DFT results

Nb2CoO6 (No. 136) was studied in MACE-MPA-0 (machine-learned potential) (remark: without LO-TO splitting), where its highest-frequency Γ mode without LO–TO splitting equals 811 cm-1.
NbAlO4 (No. 4) was studied in MACE-MPA-0 (machine-learned potential) (remark: without LO-TO splitting), where its highest-frequency Γ mode without LO–TO splitting equals 798 cm-1.
ordered Hg0.5Cd0.5Se (No. 156) (sheared by +3% between the [1-100] and [0001] axes) was studied in GGA-PBEsol (remark: without LO-TO splitting), where its highest-frequency Γ mode without LO–TO splitting equals 181 cm-1.
GeSi3 (C2) (-4.5% biaxial strain in the (001) plane) was studied in Tersoff (force field) (remark: without LO-TO splitting), where its highest-frequency Γ mode without LO–TO splitting equals 605 cm-1. Measurements on Si0.75Ge0.25 (diamond-type random alloy, Fd-3m) find a highest zone-centre phonon of 502 cm⁻¹ (film, 300 K, Raman scattering).